Computed values

1. Na₄PaF₁₀ [P4/m]: r2SCAN magnetic moment per atom 0.00 Bohr magnetons per atom
2. CuNbO₃Cl [P1̄]: r2SCAN+U main component V_zz of the EFG tensor at Cu 17.8 ×10²¹ V/m², EFG asymmetry parameter η at the Cu site 0.72, absolute value of eQV_zz/h at the copper nucleus 94.8 MHz, maximum copper nuclear quadrupole resonance (NQR) frequency 51.3 MHz, main component V_zz of the EFG tensor at Nb 8.62 ×10²¹ V/m², EFG asymmetry parameter η at the Nb site 0.43
3. BaCuMgF₇ [P2₁/c]: r2SCAN shifted to the HSE06 gap E_onset (direct absorption, α = 1/μm) 3.67 eV, computed absorption edge offset above E_g 0.14 eV, E_onset (direct absorption, α = 10/μm) 4.08 eV, α at 589 nm (direct transitions only) 0.00 per μm, theoretical maximum power conversion efficiency of a 0.5 μm thick solar cell from direct absorption 0.6 %
4. Ag₂Zn₅Ga₅ [C2/m]: r2SCAN free-carrier plasma frequency 6.37 eV, √⟨v_F²⟩ 9.76 ×10⁵ m/s, ρ_0λ product 12.7 ×10⁻¹⁶ Ω m², ω_p,min 5.19 eV, highest plasma frequency ω_p in any direction 7.65 eV, ρλ along the most favorable axis 9.20 ×10⁻¹⁶ Ω m²
5. LiPuBr₅ [C2/c]: r2SCAN+U Bader partial charge averaged over Li sites 0.90 e, Bader partial charge averaged over Pu sites 2.12 e, Bader partial charge averaged over Br sites -0.60 e
6. FrF₄ [P2₁/c]: r2SCAN heat of formation -1.22 eV per atom
7. Ba3Ag4Ga2 [C2/m]: r2SCAN Bader volume averaged over Ba sites 29.5 Å^3, Bader volume averaged over Ag sites 30.4 Å^3, Bader volume averaged over Ga sites 28.7 Å^3
8. GaAl2Ge [R3m]: r2SCAN Bader partial charge averaged over Ga sites -1.05 e, Bader partial charge averaged over Al sites 1.31 e, Bader partial charge averaged over Ge sites -1.57 e
9. Yb₂Cu₃(TeO₃)₄Cl₄ [P1̄]: r2SCAN+rVV10 N_V (300 K) 4e+20 per cm³, separation of the two highest valence bands in the VBM spin channel 0.03 eV
10. Y₂CuZn₄Al₃ [P4̄m2]: r2SCAN (remark: metallic, and in good metals electrons carry most of the heat) ratio of bulk modulus to shear modulus 2.01, speed of longitudinal sound waves 5.16 km s⁻¹, transverse sound velocity 2.82 km s⁻¹, average sound velocity 3.15 km s⁻¹, θ_D 358 K, κ_L,min 0.88 W/mK
11. K₂CeCl₈ [C2/m]: r2SCAN+rVV10 main component V_zz of the EFG tensor at K 1.36 ×10²¹ V/m², EFG asymmetry parameter η at the K site 0.31, absolute value of eQV_zz/h at the potassium nucleus 1.98 MHz, maximum potassium nuclear quadrupole resonance (NQR) frequency 1.00 MHz, main component V_zz of the EFG tensor at Ce 3.68 ×10²¹ V/m², EFG asymmetry parameter η at the Ce site 0.67
12. CuTe₂ [P3̄m1]: r2SCAN+rVV10 L* (CIELAB colour) 93, redness (a*) -1, b* (CIELAB color) 3, chroma C* 3
13. HgMo₆S₈ Chevrel phase: r2SCAN free-carrier plasma frequency 1.70 eV, √⟨v_F²⟩ 1.99 ×10⁵ m/s, ρ_0λ product 35.0 ×10⁻¹⁶ Ω m², ω_p,min 1.68 eV, highest plasma frequency ω_p in any direction 1.74 eV, ρλ along the most favorable axis 34.9 ×10⁻¹⁶ Ω m²
14. Pr₂O₂Te [I4/mmm]: GW (G₀W₀@r2SCAN) (remark: 4f levels left out) computed VBM–CBM gap 3.07 eV [experiment: optical gap 2.6 eV (roughly, at an unstated temperature, from a diffuse-reflectance Tauc plot, on a powder)]
15. Mg(O₂)F₂ [C2/m]: r2SCAN+rVV10 hole effective mass along a 3.4 m0, hole eff. mass (b direction) 10 m0
16. SrZnF4 [I41/a]: r2SCAN slope of E_g versus pressure 58.3 meV/GPa, computed band gap volume deformation potential -3.84 eV, computed V(∂E_g^dir/∂V) -3.84 eV, bulk modulus 65.9 GPa
17. Rb₃Os₂Br₉ [P6₃/mmc]: r2SCAN+rVV10 ratio of bulk modulus to shear modulus 1.96, speed of longitudinal sound waves 2.39 km s⁻¹, transverse sound velocity 1.32 km s⁻¹, average sound velocity 1.47 km s⁻¹, θ_D 141 K, κ_L,min 0.29 W/mK
18. KLi₃Pa₂S₆ [C2/m]: HSE06 computed VBM–CBM gap 1.93 eV
19. Y₂CuAuAl₆ [P4mm]: r2SCAN absorptive part of the interband relative permittivity at 3 eV 18, absorptive part of the interband relative permittivity at 5 eV 6.7
20. Sr₄AlGe₃ [Pmm2]: r2SCAN L* (CIELAB colour) 70, redness (a*) -5, b* (CIELAB color) -2, chroma C* 5
21. ThNbC₂ [Pnma]: r2SCAN Fermi-level density of states 0.32 per eV per atom
22. PdAu₂Zn₃ [P4/mmm]: r2SCAN Bader partial charge averaged over Pd sites -0.49 e, Bader partial charge averaged over Au sites -0.62 e, Bader partial charge averaged over Zn sites 0.57 e
23. CaMgAg₂ [P4/mmm]: r2SCAN volume-normalized absorption cross section of a small nanosphere in water (400–700 nm) 23 μm²/μm³, volume-normalized absorption cross section of a small nanosphere in water (700–1350 nm) 4.0 μm²/μm³
24. C₈H₁₀Ag₂N₆O₄S [C2/c]: r2SCAN+rVV10 Bader partial charge averaged over Ag sites 0.64 e, Bader partial charge averaged over C sites 0.67 e, Bader partial charge averaged over O sites -1.42 e, Bader partial charge averaged over N sites -1.29 e, Bader partial charge averaged over H sites 0.27 e, Bader partial charge averaged over S sites 4.04 e
25. NiSnSe4 [Imma]: r2SCAN heat of formation -0.30 eV per atom
26. Y₃In₂Al [P4/mmm]: r2SCAN shortest Y–Al bond length 3.15 Å, shortest Y–In bond length 3.24 Å
27. Ti₄CoBi₂ [I4/mcm]: r2SCAN Bader partial charge averaged over Ti sites 1.07 e, Bader partial charge averaged over Co sites -1.82 e, Bader partial charge averaged over Bi sites -1.23 e
28. BaLaAg₂Sb₂ [P3̄m1]: r2SCAN+rVV10 computed E_g (with SOC) 0.00 eV
29. C8H16Cl2O4Pu [P-1]: HSE06 computed direct band gap 2.74 eV
30. Zr₂Pt₃CuSi₄ [P4̄m2]: r2SCAN Bader volume averaged over Zr sites 14.2 Å^3, Bader volume averaged over Pt sites 23.7 Å^3, Bader volume averaged over Cu sites 11.9 Å^3, Bader volume averaged over Si sites 11.6 Å^3
31. gamma-B: r2SCAN bulk modulus 227 GPa [experiment: bulk modulus 237 GPa (γ-B28)]
32. La₃Rh₄P₄ [Immm]: r2SCAN Bader partial charge averaged over La sites 1.59 e, Bader partial charge averaged over Rh sites -0.50 e, Bader partial charge averaged over P sites -0.69 e